LaNi2As2 (P4/nmm): theory against experiment

Lattice constant c
- calculated, PBE: 9.487 Å
- calculated, PBEsol: 9.373 Å
- experiment: 9.47 Å (tetragonal CaBe2Ge2-type, diffraction)